2H-carborundum(10-10), film thickness: 10.7 Å, termination: H; r²SCAN+D4; ionization potential 5.1 eV
ordered Hf2.5Ti0.5MoN2 (C2); PET-OMAD-S (machine-learned potential); volume 14 Å³ per atom
ordered Sn0.4Ge0.2Si0.4 (Imm2); MACE-MPA-0 (machine-learned potential); energy of formation 0.1 eV per atom
ordered Ga0.5Al0.5Te, sheet; revPBE (remark: doubtful); ionization potential 5.1 eV
ZrSn3S8 (C2/m), sheet, layer count 2; rev-vdW-DF2; ionization potential 6.7 eV
yttrium orthoniobate (P2/c); PBEsol; lattice constant a 5.090 Å; lattice constant b 5.395 Å; lattice constant c 5.281 Å; density 5.662 g/cm³; mean distance to the nearest neighbour 1.967 Å; β of the conventional cell 96.10 ° [experiment: YNbO4 (C2/c): density 5.52 g/cm³]
Cu3Sn (P6_3/mmc); r2SCAN; volume 14 Å³ per atom [experiment: Cu3Sn (Cmcm): volume 14.29 Å³/atom (293 K, diffraction)]
GeSSe (Pc); PET-OMAD-S+D3(BJ) (machine-learned potential); volume 23 Å³ per atom
elemental silicon, neutral Si self-interstitial (Si_i), 32-atom simulation cell, with respect to the elemental phases; SevenNet-l3i5 (machine-learned potential); defect formation energy 3.6 eV
NaSbSeTe(11-20) (R3m), d_slab = 8.4 Å; PBE+D3(BJ); calculated smallest direct gap 1.175 eV
ordered NbWS2.5Se1.5 (P3m1), Bi-for-Se substitution (BiSe) (site 2 of 3), 1 out of 9; LDA; density of states within about 0.4 eV of the Fermi level 0.371 states/eV per atom
Sb2SeTe2 (R3m), sheet, layer count 2; PBE+D3(BJ) (remark: doubtful); ionization potential 4.4 eV
AgP2 (P21/c), (001) surface, 10.7 Å film; PBEsol; ionization potential 5.1 eV
ordered W0.5Mo0.5Te1.5Se0.5, sheet; r2SCAN; energy of mixing from WMoTe4 and WMoSe4 as such sheets -12.36 meV/atom
orthorhombic PtSi (Pnma), (100) surface, 8.4 Å film; PBEsol; mean distance to the nearest neighbour 2.390 Å; distance between the film's outermost nuclei 7.336 Å; shortest distance between two atoms 2.352 Å
B2Te5(100) (I4/m), d_slab = 11.5 Å; PBEsol+D3(BJ); ionization potential 4.8 eV